Simulation summary

Within PBEsol, the (100) surface of LaFeIrSi2 (space group I-4m2) (12.2 Å film) is found to have a surface energy of 2.0 J/m².

hexagonal Hf2ZnC (space group P63/mmc, hexagonal) was studied in LDA (remark: doubtful: it includes the strain energy of another functional's geometry), where its formation enthalpy equals -0.6 eV atom⁻¹.

Within PBEsol, monoclinic TaMo10 (space group C2/m, monoclinic) is found to have a formation enthalpy of 0.0 eV atom⁻¹.

Within MACE-MPA-0+D3(BJ) (machine-learned potential), rhombohedral HfSHBr (space group R3m, rhombohedral) (remark: without LO-TO splitting) is found to have a highest optical phonon frequency at Γ of 1186 cm-1.

A neutral Zr interstitial (Zr_i) in trigonal HfZrC2 (space group P-3m1, trigonal) (36 atoms per supercell) was studied in r2SCAN, where its electronic density of states near the Fermi level (within about 0.4 eV) equals 0.197 states/eV per atom.

Within HISS, orthorhombic FeTi2O5 (iron dititanate) (space group Cmcm, orthorhombic) is found to have a largest atomic spin magnetic moment of 3.558 μ_B.

Lu incorporated on the Sc sublattice (LuSc) in cubic ScCu5 (space group F-43m, cubic) (site fraction 1/4) was studied in optPBE-vdW, where its electronic density of states near the Fermi level (within about 0.4 eV) equals 0.514 states/eV per atom.

Within PBEsol+D3(BJ), monoclinic Sr2Na4SeS3 (space group Cm, monoclinic) is found to have an electron band mass of 0.26 m0.

Within r2SCAN, a neutral Ge vacancy in MgSc2Ge2 (space group P4/mbm) (30-atom cell) is found to have an electronic density of states near the Fermi level (within about 0.4 eV) of 0.386 states/eV per atom.

Pb incorporated on the Ag sublattice (PbAg) in cubic AgCuSn (space group F-43m, cubic) (site fraction 1/8) was studied in HSE06, where its substitutional energy equals 0.0 eV.

The (110) surface of Cr3Rh7 (space group C2/m) (14.4 Å film) was studied in PBEsol (remark: not the ground state), where its surface energy equals 3.0 J/m².

Within LDA+U, cubic Rb3CrF6 (space group Fm-3m, cubic) is found to have a largest atomic spin magnetic moment of 2.856 μ_B.

C incorporated on the O sublattice (CO) (site 1 of 3) in orthorhombic Sr2Cu3O5 (space group Cmmm, orthorhombic) (10% C doping) was studied in r2SCAN, where its electronic density of states near the Fermi level (within about 0.4 eV) equals 0.310 states/eV per atom.

When AuCu3 (Pm-3m) is measured, the formation enthalpy is -28.45 kJ/mol (quoted from Orr). Within PET-OMAD-S (machine-learned potential), L12 AuCu3 (space group Pm-3m, cubic) is found to have a formation enthalpy of 0.0 eV atom⁻¹.

Within PBEsol, the (010) surface of orthorhombic Zr2ZnSi (space group Amm2, orthorhombic) (t_film = 3.8 Å) is found to have a surface energy of 2.2 J/m².

Within r2SCAN, the (001) surface of monoclinic MnAu2Ag6 (space group C2/m, monoclinic) (t_film = 6.0 Å) is found to have a magnetization M of 0.5 μB per atom.

Within PBEsol+DMFT, the (100) surface of tetragonal Ni8P (space group I4/mmm, tetragonal) (t_film = 10.9 Å) is found to have a largest persistent d-electron local moment in the paramagnet of 0.635 μ_B, a maximum short-time (τ = 0) d-shell moment of 1.040 μ_B and a m*/m_band of 2.045.

Within optB86b-vdW, Bi incorporated on the Pt sublattice (BiPt) in L12 TiPt3 (space group Pm-3m, cubic) (site fraction 1/24) (remark: doubtful: it includes the strain energy of another functional's geometry) is found to have a substitutional energy of 3.6 eV.

Within SevenNet-0 (machine-learned potential), tetragonal La5Au (space group P4/mmm, tetragonal) is found to have a VRH shear modulus G of 4.84 GPa, a VRH Young's modulus of 13.86 GPa, a second-order elastic constant C11 of 44.65 GPa, a second-order elastic constant C12 of 31.68 GPa, a second-order elastic constant C13 of 28.77 GPa and a second-order elastic constant C33 of 34.92 GPa.

Within PBEsol, Re incorporated on the Mo sublattice (ReMo) (site 2 of 3) in trigonal Hf3Nb2Mo3C4 (space group P3m1, trigonal) (site fraction 1/12) is found to have an electronic density of states near the Fermi level (within about 0.4 eV) of 0.686 states/eV per atom.

triclinic CaAsP2 (space group P-1, triclinic) was studied in HSE06, where its bulk modulus K equals 52 GPa.

cubic FeRhCoGa (space group F-43m, cubic) was studied in HSE06, where its electronic density of states near the Fermi level (within about 0.2 eV) equals 0.162 states/eV per atom, its spin polarisation near the Fermi level equals 92.52 % and its largest atomic spin magnetic moment equals 3.411 μ_B.

The (010) surface of orthorhombic Cs2PdAuO4 (space group Amm2, orthorhombic) (t_film = 5.2 Å) was studied in r2SCAN, where its ⟨dNN⟩ equals 2.203 angstrom, its geometric slab thickness excluding atomic radii equals 3.521 angstrom and its shortest interatomic distance equals 1.978 angstrom.

Within Stillinger-Weber (force field), ZnCd4S2Te3 (space group Cm) is found to have a bulk modulus K of 52 GPa.